Compound & Symmetry & Theory & Remark & Result & lab value \\
\hline
rhombohedral Fe5NiO8 & R-3m, #166 & r²SCAN+U & - & largest atomic moment 3.95 μB; magnetisation 0.62 T; lead of parallel spins over the best other order -156 meV per magnetic atom & - \\
rhombohedral AcFeO6Th2 & R-3m, #166 & r²SCAN+U & - & largest atomic moment 2.92 μB; magnetisation 0.00 T; lead of parallel spins over the best other order -213 meV per magnetic atom & - \\
orthorhombic uranium monosilicide & Pnma, #62 & r2SCAN & - & largest atomic moment 2.56 μB; magnetisation 0.90 T; size of the spin polarisation at Fermi level 45 %; lead of parallel spins over the best other order 13 meV per magnetic atom & - \\
rhombohedral Bi2CdMnO6 & R3, #146 & r²SCAN+rVV10 & - & largest atomic moment 2.51 μB; magnetisation 0.00 T; lead of parallel spins over the best other order -6 meV per magnetic atom & - \\
tetragonal Ba2CrO6Pa & P4/mbm, #127 & r2SCAN & - & largest atomic moment 2.45 μB; magnetisation 0.00 T; lead of parallel spins over the best other order -62 meV per magnetic atom & - \\
LaYNiO4 & Cmc21 & r²SCAN+U & - & largest atomic moment 1.61 μB; magnetisation 0.00 T; lead of parallel spins over the best other order -105 meV per magnetic atom & - \\
monoclinic Br2Cl4Cu & C2/m, #12 & PBE & - & largest atomic moment 0.45 μB; magnetisation 0.00 T; lead of parallel spins over the best other order -8 meV per magnetic atom & - \\
tetragonal GeScSm & I4/mmm, #139 & PBE & 4f moments left out & largest atomic moment 0.18 μB; magnetisation 0.12 T; size of the spin polarisation at Fermi level 21 %; lead of parallel spins over the best other order 7 meV per magnetic atom & saturation moment per atom = 0.06667 μB (approximate) \\
monoclinic AgCsFe2Te4 & P2, #3 & r²SCAN+rVV10 & - & largest atomic moment 3.40 μB; magnetisation 0.00 T; lead of parallel spins over the best other order -301.5 meV per magnetic atom & - \\
monoclinic BC8Ce & C2/m, #12 & PBE & - & largest atomic moment 0.65 μB; magnetisation 0.00 T; size of the spin polarisation at Fermi level 0.0 %; lead of parallel spins over the best other order -11 meV per magnetic atom & - \\
triclinic Cr3Lu5O12 & P1, #1 & r²SCAN+U & the magnetic order is undecided & largest atomic moment 2.49 μB; magnetisation 0.43 T; lead of parallel spins over the best other order 0.0 meV per magnetic atom & - \\
orthorhombic F5FeTl3 & Cmcm, #63 & r²SCAN+U & the magnetic order is undecided & largest atomic moment 3.50 μB; magnetisation 0.26 T; lead of parallel spins over the best other order 0.0 meV per magnetic atom & - \\
Sr3Ca5Ni & P3m1 & r2SCAN & - & largest atomic moment 0.10 μB; magnetisation 0.01 T; size of the spin polarisation at Fermi level 10 % & - \\
MnHPO4 & Cc & r²SCAN+U & - & largest atomic moment 4.26 μB; magnetisation 0.00 T; lead of parallel spins over the best other order -5 meV per magnetic atom & - \\
Li4Cr5O11 & C2/m & r2SCAN & the magnetic order is undecided & largest atomic moment 2.36 μB; magnetisation 0.38 T; size of the spin polarisation at Fermi level 90 %; lead of parallel spins over the best other order -19.1 meV per magnetic atom & - \\
tetragonal CePt3Si & P4mm, #99 & r2SCAN & - & largest atomic moment 0.90 μB; magnetisation 0.13 T; size of the spin polarisation at Fermi level 21 %; lead of parallel spins over the best other order 38.5 meV per magnetic atom & ordered moment = 0.16 μB (tetragonal, non-centrosymmetric, for Ce, neutron scattering) \\
rhombohedral LiN2W & R3m, #160 & r2SCAN & the magnetic order is undecided & largest atomic moment 0.15 μB; magnetisation 0.15 T; size of the spin polarisation at Fermi level 53 %; lead of parallel spins over the best other order 1 meV per magnetic atom & - \\
monoclinic CuFe2S3 & Cc, #9 & r2SCAN & - & largest atomic moment 3.24 μB; magnetisation 0.00 T & CuFe2S3 (Pnma): ordered moment = 3.2 μB (for Fe, roughly) \\
trigonal Al2Na2O9Ti3 & P-3m1, #164 & r2SCAN & - & largest atomic moment 0.45 μB; magnetisation 0.12 T; lead of parallel spins over the best other order 0.0 meV per magnetic atom & - \\
VOBrCl & C2 & r²SCAN+rVV10 & - & largest atomic moment 0.71 μB; magnetisation 0.00 T; lead of parallel spins over the best other order -10 meV per magnetic atom & - \\
orthorhombic Lu2MnPt2 & Cmmm, #65 & r2SCAN & - & largest atomic moment 4.15 μB; magnetisation 0.00 T; size of the spin polarisation at Fermi level 0.0 %; lead of parallel spins over the best other order -27 meV per magnetic atom & - \\
orthorhombic Ca2NaO4Ti & Cmmm, #65 & r2SCAN & - & largest atomic moment 0.66 μB; magnetisation 0.00 T; lead of parallel spins over the best other order -41 meV per magnetic atom & - \\
KCo2SeS & I4mm & r2SCAN & the magnetic order is undecided & largest atomic moment 2.20 μB; magnetisation 0.00 T; size of the spin polarisation at Fermi level 0.0 %; lead of parallel spins over the best other order -1 meV per magnetic atom & - \\
Mn2CrVTe4 & C2/c & r2SCAN & the magnetic order is undecided & largest atomic moment 4.42 μB; magnetisation 0.06 T; size of the spin polarisation at Fermi level 100 %; lead of parallel spins over the best other order -77 meV per magnetic atom & - \\